Computed values

With PBE, we obtain for α-Ga2O3 a bulk modulus of 200 GPa. Experiment gives it a bulk modulus of 220 GPa (powder, synchrotron X-ray diffraction in a diamond-anvil cell).